Computed values

We ran r²SCAN on W2TiMoO8 (space group Cm) and found that its N(E) within ~0.4 eV of E$_{F}$ is 0.281 states/eV per atom.

When orthorhombic Al$_{6}$Ni$_{3}$Co$_{2}$Ir (space group Fmmm) is calculated with GGA-PBE, the lattice parameter along the a axis is 5.760 Å, the lattice constant b is 5.761 Å and the cell parameter along the c axis is 17.80 Å.

We ran GGA-PBE on the (11$\bar{2}$0) rhombohedral Al$_{2}$Ga$_{2}$PdGe surface (space group R3m) (4.3 Å thick) (remark: doubtful: it includes the strain energy of another functional's geometry) and found that its γ$_{surf}$ is 0.8 J/m2.

When Cu substituting for Zn in MgZnSe2 (space group P3m1) (1 in 9) is calculated with GGA-PBE, the ΔE$_{sub}$ is 1.8 eV.

We ran r²SCAN on a neutral F$_{i}$ center in tetragonal PbMg$_{4}$P$_{2}$As$_{2}$ (space group P4/mmm) (36-atom simulation cell) (remark: doubtful) and found that its N(E) within ~0.4 eV of E$_{F}$ is 0.490 states/eV per atom.

We ran rev-vdW-DF2 on GeSb2SeTe3 (space group R3m) and found that its volume per atom is 30 Å³ per atom.

When the (001) rock-salt CaO surface (space group Fm$\bar{3}$m) (9.7 Å thick) is calculated with GGA-PBE, the γ$_{surf}$ is 0.6 J/m2. Experimentally, CaO (Fm-3m) has a mean surface energy of 1.37 J/m² (powder, 296 K, surface enthalpy from heat of solution, heat of dissolution).

When the (010) orthorhombic ZrHfO$_{4}$ surface (space group Pmmn) (7.2 Å thick) is calculated with RPBE, the valence band maximum below the vacuum level is 5.8 eV.

When the (110) tetragonal ZnPdZr$_{2}$ surface (space group P4/mmm) (9.5 Å thick) is calculated with revPBE, the N(E) within ~0.2 eV of E$_{F}$ is 1.239 states/eV per atom.

We ran SevenNet-l3i5+D3(BJ) (machine-learned potential) on a neutral V$_{O}$ center in anatase HfO$_{2}$ (space group I4$_{1}$/amd) (30-site supercell, μ_O at the O-rich limit) and found that its E$_{f}$ is 6.9 eV.

When the (100) orthorhombic NbTaO$_{5}$ surface (space group Pmn2$_{1}$) (5.8 Å thick) is calculated with GGA-PBE, the EA is 3.8 eV.

When a H$_{O}$ center (4-fold site) in orthorhombic Zr$_{2}$TiHfO$_{8}$ (space group Fmm2) (sublattice concentration 1/16) is calculated with HSEsol, the calculated widest DOS gap near the Fermi level E$_{F}$ is 2.649 eV, the calculated energy separation between the highest filled and lowest empty states is 2.140 eV, the total magnetization of the cell is 1 Bohr magnetons and the maximum site-projected spin moment is 0.861 Bohr magnetons.

We ran r2SCAN+D3(BJ) on monoclinic Sc$_{2}$SbAsSe$_{4}$Te$_{2}$ (space group Pm) and found that its volume per atom is 26 Å³ per atom.

When the (110) tetragonal SnTi$_{2}$N$_{3}$Br surface (space group P4/mmm) (8.6 Å thick) is calculated with GGA-PBE, the calculated electronic band gap is 0.0 eV.

When LiBeAs (space group P4/nmm) is calculated with PET-OMat-S (machine-learned potential), the volume per atom is 14 Å³ per atom. In the lab, it shows a volume of 14.57 Å³/atom (diffraction).

We ran GGA-PBEsol on rhombohedral GeSe (space group R3m) and found that its Hill shear modulus is 34.05 GPa, its E$_{Hill}$ is 83.82 GPa, its elastic constant C$_{11}$ is 119.5 GPa, its elastic constant C$_{12}$ is 27.21 GPa, its elastic constant C$_{13}$ is 33.18 GPa and its elastic constant C$_{33}$ is 61.06 GPa.